DFT results

| Compound | Space group | Case | Functional | Remark | Result | experiment |
|---|---|---|---|---|---|---|
| LiO (lithium peroxide) | No. 64 | - | PET-OMat-S (machine-learned potential) | - | V/N 9.1 Å3/atom | LiO (P63/mmc): volume = 8.47 Å³/atom (diffraction) |
| Y4HfZr3O14 | R-3m | +3% biaxial strain in the (0001) plane, other dimensions held | DFT-PBEsol | - | calculated VBM–CBM gap 2.97 eV | - |
| VPdPt | Fddd | - | PET-OMat-S (machine-learned potential) | - | bulk modulus B 207 GPa | - |
| BaAg2GeSSe3 | Cm | -2.25% uniaxial strain along [100], other dimensions held | SevenNet-0 (machine-learned potential) | - | ΔE vs. the undeformed cell 1.411 meV atom⁻¹; tension-positive uniaxial stress -0.760 GPa | - |
| TaMoSi2C4 | No. 156 | 10% unlike-species pairs, P3m1 ordering | DFT-PBEsol | - | calculated VBM–CBM gap 0.00 eV | - |
| Hf2CoIn | P4/mmm | spins alternating (110) planes | DFT-r2SCAN | - | calculated VBM–CBM gap 0.00 eV | - |
| Pb2STe | No. 10 | - | DFT-r2SCAN | - | V/N 31.1 Å3/atom | - |
| Ba3Cu6SiGe2 | No. 12 | (001) plane strained biaxially by +0.75% | DFT-r2SCAN | - | distance from barium to the furthest atom in its first coordination sphere 3.738 Å; (001) out-of-plane strain -0.261 % | - |
| brookite titania | No. 61 | - | GFN1-xTB (tight binding) | - | V/N 9.6 Å3/atom | volume = 10.72 Å³/atom (diffraction) |
| C26H16O2 | No. 14 | - | rev-vdW-DF2 | - | calculated minimum direct band gap 1.846 eV | - |
| MgBeZn4S6 | No. 8 | -2% uniaxial strain parallel to [100] | EV93 | - | calculated minimum direct band gap 3.299 eV | - |
| Ag2HfSO6 | R3 | - | r2SCANh | - | strong-absorption onset (α = 10 μm⁻¹) 4.041 eV; R at 589 nm 12.82 %; optical constant n at 589 nm 2.115; extinction coefficient κ (λ = 589 nm) 0.011; optical constant n at 193 nm 2.154; extinction coefficient κ (λ = 193 nm) 0.625 | - |
| alpha-niobium dioxide | - | - | DFT-r2SCAN | - | minimum optical phonon frequency ω_min at the Γ point (imaginary modes negative) 72.15 cm-1 | - |
| MgGe6 | No. 63 | - | GFN1-xTB (tight binding) | doubtful: it relaxed to a cell whose proportions differ from the given one's by over 8% | V/N 22.7 Å3/atom | - |
| Ba2Sr2Se3Te | No. 139 | under an applied pressure of 6 GPa | DFT (LDA) | - | effective mass of electrons 0.32 m_0 | - |
| Au5NiBi | P4/mmm | - | DFT (LDA) | - | formation energy 0.09 eV atom⁻¹ | - |
| Ga7As4Sb3 | No. 146 | - | SevenNet-l3i5 (machine-learned potential) | without LO-TO splitting | ω_max(Γ) 214 cm-1 | - |
| W2CoAg | No. 25 | under an applied pressure of 4 GPa | DFT-PBEsol | - | DOS within ~0.2 eV of EF 0.798 states/eV per atom; average Fermi velocity 3.291 10⁵ m/s | - |
| Cr4C3O | Cmmm | - | DFT-r2SCAN | - | magnetization M 1.19 μ_B/atom | - |
| BaSrAg2Au2Sn2Se8 | P2 | +2% biaxial strain in the (001) plane | TASK | - | calculated minimum direct band gap 1.212 eV | - |
| Ti2Mo2Ru | No. 139 | +1.2% uniaxial strain parallel to [100] | DFT-PBEsol | - | V/N 14.9 Å3/atom | - |
| Hf3B4 | No. 71 | under an applied pressure of 15 GPa | HSEsol | - | DOS within ~0.2 eV of EF 0.218 states/eV per atom | - |
| Nb2TaVGe2 | No. 71 | - | HSEsol+SOC | - | V/N 15.8 Å3/atom | - |
| Pb2SeS3 | No. 26 | - | DFT-r2SCAN | - | optical transition energy (median) 3.657 eV | - |